DFT results

crystal	space group	case	experimental value	theory	calculated smallest direct gap [eV]
tetragonal AlNaH4	-	-	-	GW (G0W0@PBE)	6.973
LuAlTa2O8 (lutetium aluminum tantalum oxide)	P2, No. 3	-	-	WC	3.869
SiGe	Cm	-	-	r²SCAN+rVV10	0.982
SrMgF4 (strontium magnesium fluoride)	R-3m, No. 166	-	-	GW (G0W0@PBEsol)	9.936
Zr7P4O8	P-1	+1% uniaxial strain along [010]	-	HSE06@PBE	1.666
marcasite-type RuP2	-	-	-	mBJ	1.190
Y2WO6 (yttrium tungsten oxide)	Cmce, No. 64	-	-	PBE	0.718
Ba2TiSnO6	P4/mmm	+0.75% biaxial strain in the (001) plane	-	HSE06	3.911
ordered Cd0.5Zn0.5Te	P3m1, No. 156	(0001) in-plane biaxial strain of +1%	-	BLYP	0.319
FeSi-type OsSi	P2_13, No. 198	-	band gap = 0.34 eV (direct)	LDA	0.519
orthorhombic tridymite (SiO2)	C222_1, No. 20	(001) in-plane biaxial strain of +2.4%	unstrained SiO2 (P42/mnm): optical gap = 8.75 eV (single crystal, 290 K, optical absorption threshold)	mBJ	8.690
Cs2Tl2Br3Cl3	Fmm2	+1.6% uniaxial strain along [010]	-	r²SCAN0	2.920